DFT results

Q: What does PET-MAD-S 1.6 (machine-learned potential) give for Ni₂PI in Cm (+2.4% biaxial strain in the (001) plane)?
A: The atomic volume is 18.1 A^3/atom.

Task: estimate the LDA result for Ti₂Si₃C₃Sn₂ in P3m1 (remark: doubtful: it includes the strain energy of another functional's geometry).
Answer: formation energy from the elements 0.34 eV per atom

Q: What does PBE+D3(BJ) give for In₂SeS in Pm (-3% uniaxial strain along [100], other dimensions held) (remark: doubtful)?
A: The mean clamped-ion dielectric constant is 7.882 and the mean long-wavelength refractive index is 2.808.

Experimentally, ZrSSe (P-3m1) has a band gap of 1.46 eV (single crystal, n-type, approximate).
Q: What does PBE+D3(BJ) give for ZrSSe in P2₁/m?
A: The calculated E_gap is 0.30 eV.

Task: estimate the PBEsol result for Zr2N2O in P1 (-1.5% uniaxial strain along [001]).
Answer: calculated smallest direct gap 1.816 eV

Task: estimate the r²SCAN result for WMoO6 in P4/nmm (at 10 GPa).
Answer: atomic volume 13.3 A^3/atom

Q: What does PBEsol give for CaMg₂Sb₂ in P3̄m1 (+0.75% biaxial strain in the (0001) plane) (remark: doubtful)?
A: The static dielectric constant ε0 is 17.1.

Q: What does PBE+D3(BJ) give for BiSb3Te6 in R3m (+3% biaxial strain in the (010) plane)?
A: The atomic volume is 33.3 A^3/atom.

Q: What does EAM (force field) give for CoAg₃ in Pmmm?
A: The bulk modulus B is 122 GPa.

Task: estimate the PBE result for WMoN₂ in P3̄m1 (+0.5% uniaxial strain along [0001]).
Answer: atomic volume 10.2 A^3/atom

Q: What does PBE give for Sc2InAl2N5 in R-3m?
A: The lattice constant a is 3.104 Å, the unit-cell parameter c is 38.10 Å, the D_calc is 5.151 g/cm³, the mean nearest-neighbour (NN) spacing is 2.166 Å, the shortest N–X distance (X in the first shell) is 2.107 Å and the d_max from N to its first coordination shell is 2.314 Å.

As measured, PtCoO2 (delafossite, R-3m) at ambient pressure has a = 2.82, c = 17.8 Å.
Task: estimate the PBEsol result for PtCoO2 in R-3m (at 6 GPa).
Answer: lattice constant a 2.782 Å, unit-cell parameter c 17.67 Å, D_calc 12.03 g/cm³, mean nearest-neighbour (NN) spacing 1.900 Å, shortest Co–X distance (X in the first shell) 1.874 Å and d_max from Co to its first coordination shell 1.874 Å